Compound & Symmetry & System & Theory & Remark & Result & experimental value \\
\hline
MgLa$_{2}$N$_{2}$ & I4/mmm, no. 139 & - & PET-OMAD-S (machine-learned potential) & - & bulk modulus 82 GPa & - \\
NbRuCoAl & F$\bar{4}$3m, no. 216 & - & PBEsol & - & formation energy -0.47 eV/atom & - \\
Zr$_{4}$RuRh$_{3}$ & Amm2, no. 38 & - & LDA & doubtful: it includes the strain energy of another functional's geometry & formation energy -0.75 eV/atom & - \\
Hf$_{2}$Sn & I4/mcm, no. 140 & - & MS-B86bl & - & calculated bandgap 0.00 eV & - \\
AgIn$_{3}$SbAsSe$_{2}$ & Pm, no. 6 & superlattice with 2/2 periodicity & r2SCAN & - & volume per atom 30.0 A^3/atom & - \\
Sr$_{2}$Li$_{2}$BiSbTe$_{6}$ & Pm, no. 6 & superlattice with 1/1 periodicity & r2SCAN & doubtful & harmonic average of the effective mass of holes over crystal directions 0.662 m_e & - \\
LuNiAl$_{2}$ & Cmcm, no. 63 & - & r2SCAN & - & volume per atom 16.8 A^3/atom & - \\
Sr$_{2}$GaNbO$_{6}$ & Fm$\bar{3}$m, no. 225 & - & HSE06 & - & crystal density 5.879 g cm⁻³; nearest-neighbor distance averaged over all atoms 2.131 Å; lattice parameter a 7.885 Å; average distance between Sr and its 12 nearest neighbours 2.788 Å & - \\
Co$_{4}$LiGaGe$_{2}$ & P4/mmm, no. 123 & superlattice with 1/1 periodicity & PET-OMat-S (machine-learned potential) & - & volume per atom 11.5 A^3/atom & - \\
PdAu & Fd$\bar{3}$m, no. 227 & superlattice with 2/2 periodicity & PBEsol+DMFT & - & largest lasting magnetic moment of any d shell in the paramagnetic regime 0.044 μ_B; maximum short-time (τ = 0) d-shell moment 0.642 μ_B; mass enhancement m*/m 1.065 & - \\
LiTaO$_{2}$ & P6$_{3}$/mmc, no. 194 & - & r2SCAN & - & crystal density 9.612 g cm⁻³; nearest-neighbor distance averaged over all atoms 2.114 Å; lattice parameter a 2.894 Å; unit-cell parameter c 10.47 Å; average distance between Ta and its 6 nearest neighbours 2.141 Å & - \\
Ga & Cmcm, no. 63 & - & r2SCAN+D3(BJ) & - & calculated bandgap 0.00 eV & Ga (Cmce): band gap = 0 eV (a metal, no gap) \\